GaRbH₄ [I4̄m2], +3% shear strain between [001] and [110] | HSE06@PBE | calculated direct band gap: 4.938 eV
zinc-blende CdS [F4̄3m], +2% uniaxial strain along [001], other dimensions held | GW (G0W0 from PBE) | calculated direct band gap: 1.852 eV; vs observed: unstrained CdS (sphalerite, F-43m): band gap 2.42 eV (298 K)
Zn₂AsBr [R3m], +2.25% shear strain between [0001] and [1-100] | HSE06 | calculated direct band gap: 0.289 eV
ordered In₀.₅Al₀.₅N [Cm] | HSE06@PBE | calculated direct band gap: 2.274 eV; vs observed: In0.5Al0.5N (alloy, wurtzite, P63mc): optical gap 2.56 eV (film, sputtered on sapphire, degenerate n-type 10^20-10^21 cm-3, Burstein-Moss shifted)
ordered YGa₀.₅Al₀.₅O₃ [P6̄m2] | GW (G0W0 from PBEsol) | calculated direct band gap: 5.200 eV
ordered W₀.₅Mo₀.₅Se₂ [P6̄m2] | HSE06@PBE | calculated direct band gap: 1.930 eV; vs observed: W0.5Mo0.5Se2 (alloy, P63/mmc): smallest direct gap 1.6 eV (80 K, reflectance)
RhLaO₃ [R3̄c], on the lattice of LaCoO3 | HSEsol | calculated direct band gap: 2.256 eV; vs observed: unstrained RhLaO3 (Pnma): band gap 1.35 eV
Sc₃C₂Br [P3̄m1] | r2SCAN | calculated direct band gap: 0.878 eV
GeSi₂N₄ [Pm], -3% uniaxial strain along [001], other dimensions held | GFN1-xTB (tight binding) | calculated direct band gap: 4.594 eV
ZnGe3O7 [C2] | HSE06@PBE | calculated direct band gap: 4.221 eV
PtTiS₄ [P2/m] | PBE0 | calculated direct band gap: 1.706 eV
ordered Ca₂AlTa₀.₅Nb₀.₅O₆ [I4/mmm] | PBE | calculated direct band gap: 1.440 eV
orthorhombic ZnGeN₂ [Pna2₁] | HSE06@PBE | calculated direct band gap: 3.169 eV; vs observed: band gap 3.42 eV (powder)
YPtSb [F-43m] | HSE06 | calculated direct band gap: 0.784 eV; vs observed: band gap 0.16 eV (high-temperature resistivity)
alpha-quartz GeO₂, +2.4% biaxial strain in the (0001) plane | HSE06@PBE | calculated direct band gap: 5.287 eV; vs observed: unstrained GeO2 (hexagonal, quartz type, P3121): band gap 6.6 eV
AlBN2 [P-6m2] | HSE06 | calculated direct band gap: 3.672 eV
ZnMg₂O₃ [P3̄m1], -2.4% uniaxial strain along [0001] | GW (G0W0 from PBE) | calculated direct band gap: 4.989 eV
ordered In₀.₅Al₀.₅Sb [P3m1] | r2SCAN | calculated direct band gap: 0.842 eV
SnZnSc₂O₆ [P6̄m2] | RPBE | calculated direct band gap: 0.736 eV
CdCaSi₂O₆ [C2/c] | PBEsol+D3(BJ) | calculated direct band gap: 3.932 eV
ordered W₀.₅Mo₀.₅S₂ [Pm], -0.5% biaxial strain in the (001) plane | GW (G0W0 from PBE) | calculated direct band gap: 1.988 eV; vs observed: unstrained W0.5Mo0.5S2 (alloy, P63/mmc): smallest direct gap 1.92 eV (80 K, reflectance)
Mg3CdZn2Se6 [P3m1] | PBEsol | calculated direct band gap: 1.318 eV
Al₂InP₃ [Cmc2₁], -2.25% biaxial strain in the (001) plane | HSE06@PBE | calculated direct band gap: 2.820 eV
monoclinic H₂CdO₂ | mBJ | calculated direct band gap: 4.144 eV
ScBN₂ [P3m1] | PBE | calculated direct band gap: 2.011 eV
Ga3AlN4 [Amm2], -1% uniaxial strain along [010] | HSE06@PBE | calculated direct band gap: 3.574 eV; vs observed: Ga3AlN4 (alloy, P63mc): band gap 3.95 eV (film, 106 nm, 300 K, spectroscopic ellipsometry)
ordered In₀.₇₅Ga₀.₂₅Se₀.₇₅S₀.₂₅ [P3m1] | HSE06 | calculated direct band gap: 1.229 eV
Cd2HfO4 [Pbam] | PBEsol | calculated direct band gap: 1.276 eV
cubic SrTiO3 [Pm-3m], +0.8% biaxial strain in the (110) plane | PBE0 | calculated direct band gap: 4.365 eV; vs observed: unstrained SrTiO3 (cubic perovskite, Pm-3m): smallest direct gap 3.75 eV
ordered PbS₀.₅Se₀.₅ [P4/mmm], +2% uniaxial strain along [001] | TPSS | calculated direct band gap: 0.352 eV; vs observed: unstrained PbS0.5Se0.5 (alloy, Fm-3m): band gap 0.33 eV (300 K)
CdI2-type MgBr₂ | LDA | calculated direct band gap: 4.032 eV; vs observed: band gap 8.2 eV
ordered Sn₀.₅Ge₀.₅O [P4/nmm], +1.6% biaxial strain in the (001) plane | r²SCAN+rVV10 | calculated direct band gap: 2.174 eV